[PBEsol] MgHfAu2 in Fm-3m, no. 225: volume per atom = 18.1 Å³/atom
[HSE06] Al2PSb in I-42d: length of lattice vector a = 5.822 Å, cell parameter along the c axis = 11.55 Å, D_calc = 3.505 g/cm³, mean nearest-neighbour distance = 2.458 Å, mean separation ⟨d⟩ between aluminum and its 4 closest neighbors = 2.521 Å
[PBEsol] BaLa2SnO6 in R3, no. 146, +3% [0001] uniaxial strain: calculated minimum direct band gap = 3.335 eV
[HSE06] Rh2CdSn3 in Fmmm, no. 69: bulk elastic modulus = 108 GPa
[LDA] SnGe5 in Imm2, no. 44, +1.5% (010) biaxial strain: minimum optical phonon frequency ω_min at the Γ point (imaginary modes negative) = 66.64 1/cm
[PBEsol] Ti8Mo2NiPt in I4/mmm, no. 139: minimum optical phonon frequency ω_min at the Γ point (imaginary modes negative) = 49.11 1/cm
[LDA] ordered Zr0.5Ti0.5Cu2In in P4/mmm, no. 123: DOS within ~0.2 eV of E_F = 0.426 states/eV per atom
[HSE06+D3] H3SBr in R3m, no. 160, +1.5% [1-100] uniaxial strain: length of lattice vector a = 5.548 Å, cell parameter along the c axis = 8.954 Å, D_calc = 2.420 g/cm³, mean nearest-neighbour distance = 1.554 Å, minimum distance from H to its nearest neighbors = 1.382 Å, maximum first-shell bond length around hydrogen = 1.385 Å
[r²SCAN+D3(BJ)] Ti2Sn3S7Se3 in P3m1, -1.5% uniaxial strain along [11-20]: minimum optical phonon frequency ω_min at the Γ point (imaginary modes negative) = 14.66 1/cm
[BEEF-vdW] ordered Sr0.5Ca0.5S3 in P-4, no. 81: bulk elastic modulus = 35 GPa
[PET-OMat-S (machine-learned potential)] CaAuZn2Ge in I4mm, no. 107 (remark: without LO-TO splitting): highest phonon wavenumber at q = 0 (without LO–TO splitting) = 200 1/cm
[HSE03] LiCd2GaS4 in I-42m, no. 121: minimum optical phonon frequency ω_min at the Γ point (imaginary modes negative) = 68.81 1/cm
[LDA] HfSc3Ga4Sb4 in I4mm, no. 107: DOS within ~0.4 eV of E_F = 0.457 states/eV per atom
[PET-OMat-S (machine-learned potential)] AlPO4 in P21: volume per atom = 16.2 Å³/atom; vs lab value: AlPO4 (P3221): volume 12.88 Å³/atom (298 K, diffraction)
[HSE06] ordered Sn0.125Ge0.125Si0.75 in R3, no. 146 (remark: doubtful: it includes the strain energy of another functional's geometry): ΔH_f = 0.22 eV atom⁻¹
[PBEsol on HSE06 bands+SOC] AlN in Fm-3m, +3.6% shear strain between [110] and [001]: μ_n (directional avg., T = 300 K) = 560.8 cm² V⁻¹ s⁻¹, one-third of the trace of the hole mobility tensor at 300 K = 183.2 cm² V⁻¹ s⁻¹; vs lab value: unstrained AlN (P63mc): electron mobility 425 cm²/(V s); unstrained AlN (wurtzite, P63mc): hole mobility 14 cm²/(V s) (300 K, intrinsic)
[RPA@PBEsol] CoNiCu2 in I-4m2, no. 119 (remark: doubtful: it includes the strain energy of another functional's geometry): ΔH_f = 0.08 eV atom⁻¹
[r²SCAN+D3(BJ)] ordered InSe0.25S0.75 in Cm, no. 8: ΔH_f = -0.73 eV atom⁻¹
[MACE-MPA-0 (machine-learned potential)] WNbMoAl in P4mm, no. 99: minimum optical phonon frequency ω_min at the Γ point (imaginary modes negative) = 99.20 1/cm
[r2SCAN] Hf3ZrZn2N2 in Cm: ΔH_f = -1.06 eV atom⁻¹
[PBEsol] Ti6PdSb in Pm-3, no. 200: ΔH_f = -0.42 eV atom⁻¹
[MS-B86bl] HfTiZnGa in I-4m2, no. 119: volume per atom = 16.6 Å³/atom
[HSE06] BaAg2Si2 in I4/mmm, no. 139, -2% (110) biaxial strain: volume per atom = 21.3 Å³/atom
[HSE06] Al3BN4 in P-43m, no. 215, +0.5% (110) biaxial strain: calculated bandgap = 4.58 eV